DFT results

crystal, space group, system, method, remark, result, measured
InPd4Sr, F-43m, "K incorporated on the Sr sublattice (K_Sr), 25% K-doped", BLYP, doubtful, N(E) within ~0.4 eV of EF 0.462 states/eV per atom, -
magnesium dioxide (MgO2), Pa-3, -, DFT-HSE06, -, calculated E_gap 6.51 eV, "MgO2 (Pa-3): optical gap = 4.41 eV (nanostructure, UV-Vis absorption)"
Cu2Ag3Co(1 1 0) slab, C2/m, film thickness 10.3 Å, DFT-PBEsol, -, γ_surf 1.48 J/m^2, -
AlIn4P2Sb3, C2, -, DFT-r2SCAN, -, atomic volume 29.7 Å^3/atom, -
AlTa3(0 0 1) slab, Cmcm, film thickness 9.3 Å, v2-sregTM, -, N(E) within ~0.2 eV of EF 0.789 states/eV per atom, -
Bi2Te2Se, C2/m, -, r²SCAN+D3(BJ), -, atomic volume 33.0 Å^3/atom, -
SnSi7Ge8, Pmm2, "Al incorporated on the Si sublattice (Al_Si) (site 4 of 5), 1 of 14 replaced", DFT-r2SCAN, -, lattice constant a 3.975 Å; length of lattice vector b 7.892 Å; lattice constant c 11.34 Å; average nearest-neighbor distance at the 4-coordinate dopant site 2.469 Å; volume change per atom 0.548 %, -
PbTa2K3O9, P-3m1, "neutral K vacancy defect (Vac_K) (site 2 of 2), supercell size: 30 atoms, reference: pure elements", DFT-PBEsol, -, formation energy 4.78 eV, -
CdBe2Se3(0 1 0) slab, Fdd2, film thickness 11.6 Å, HLE17, -, E_vac − E_VBM 7.11 eV, -
GaAgP2S6, C2, -, N12-SX, -, calculated lowest direct band-gap energy E_dir 2.429 eV; hole effective mass (harmonic mean over directions) 0.887 m_e, -
CuAl2-type In2Ag, -, -, DFT-r2SCAN, doubtful, N(E) within ~0.4 eV of EF 0.341 states/eV per atom, -
AgPdY2, P4/mmm, "neutral C interstitial (C_i), supercell size: 32 atoms, reference: pure elements", N12, doubtful: it includes the strain energy of another functional's geometry, formation energy 0.50 eV, -
CuRhTi6(1 0 0) slab, I4/mmm, film thickness 8.5 Å, DFT-r2SCAN, -, work function 4.06 eV, -
Co3Ti2Ge, P6_3/mmc, "Al incorporated on the Ge sublattice (Al_Ge), 1 of 6 replaced", DFT-r2SCAN, -, lattice constant a 4.823 Å; lattice constant c 7.429 Å; average nearest-neighbor distance at the 6-coordinate dopant site 2.355 Å; volume change per atom 0.134 %, -
Sn5Sr3, Cmcm, -, DFT-r2SCAN, -, atomic volume 31.8 Å^3/atom, volume = 30.90 Å³/atom (diffraction)
La2CaAs2(1 0 0) slab, P4/mbm, film thickness 12.0 Å, DFT-HSE06, doubtful: it includes the strain energy of another functional's geometry, γ_surf 1.29 J/m^2, -
La2RhPdGe4, Amm2, "(110) surface, 6.2 Å film", MACE-MPA-0 (machine-learned potential), -, γ_surf 0.97 J/m^2, -
Rh8Sr3B6, Fmmm, "neutral Rh vacancy defect (Vac_Rh) (site 3 of 3), 34-atom simulation cell", DFT-HSE06, -, N(E) within ~0.4 eV of EF 0.214 states/eV per atom, -
TaNbNi2Si2, Pmn21, -, DFT-HSE06, -, N(E) within ~0.4 eV of EF 0.396 states/eV per atom; Voigt–Reuss–Hill shear modulus 96.41 GPa; aggregate Young's modulus Y (VRH) 254.0 GPa; highest Γ-point phonon frequency of the simulation cell 428.2 cm-1; νH 0.318; longitudinal sound velocity vl (polycrystalline) 6.212 km s⁻¹, -
Pt2CuAl, I4/mmm, "(100) surface, 8.0 Å film", SOGGA, -, work function 4.93 eV, -
Sc2HfIr9, P4/mmm, "neutral Hf-on-Ir antisite (site 2 of 4), 24-atom cell", DFT-PBEsol, -, N(E) within ~0.4 eV of EF 0.775 states/eV per atom, -
NiCoLa2O6(11-20) slab, R-3, film thickness 10.9 Å, DFT-r2SCAN, -, magnetization M 0.40 μ_B/atom, -
GaIn6PAs6, R3m, "neutral O interstitial (O_i), 42-atom simulation cell", DFT (LDA), -, calculated E_gap (HOMO-LUMO) 0.016 eV, -
LaH2Cl, -, "neutral La vacancy defect (Vac_La) in a sheet, 72-atom simulation cell", HSE12s, doubtful: the cell's symmetry or starting geometry may have kept it from a lower structure, electron affinity 4.71 eV, -
Ta15PbBaO32, R3, -, vdW-DF3-opt2, -, N(E) within ~0.4 eV of EF 0.194 states/eV per atom, -
orthorhombic platinum monosilicide, Pnma, "Zr incorporated on the Pt sublattice (Zr_Pt), 25% Zr-doped", DFT-HSE06, -, N(E) within ~0.4 eV of EF 0.356 states/eV per atom, -
Cd2BaK2Te4(0 1 0) slab, C2/m, film thickness 4.6 Å, HISS, -, E_vac − E_VBM 5.20 eV, -
CoSeBr, Pmmn, "2D sheet, 1-layer", DFT-r2SCAN, doubtful: it includes the strain energy of another functional's geometry, E_f -0.46 eV per atom, -
CoCdOS, P4/nmm, -, DFT-HSE06, doubtful: it includes the strain energy of another functional's geometry, E_f -0.77 eV per atom, -
W2S3Se, P2_1/m, "N incorporated on the S sublattice (N_S) (site 2 of 3), 8.33% N-doped", rev-vdW-DF2, -, calculated largest gap near EF 0.252 eV; calculated E_gap (HOMO-LUMO) 0.000 eV, -
Au3Pt, C2/m, "neutral Pt vacancy defect (Vac_Pt), 32-site supercell, μ_Pt at the Pt-rich limit", DFT-PBEsol, -, formation energy 0.62 eV, -
Zn3PdPt2Zr3, P-62m, -, DFT (LDA), doubtful: it includes the strain energy of another functional's geometry, E_f -0.75 eV per atom, -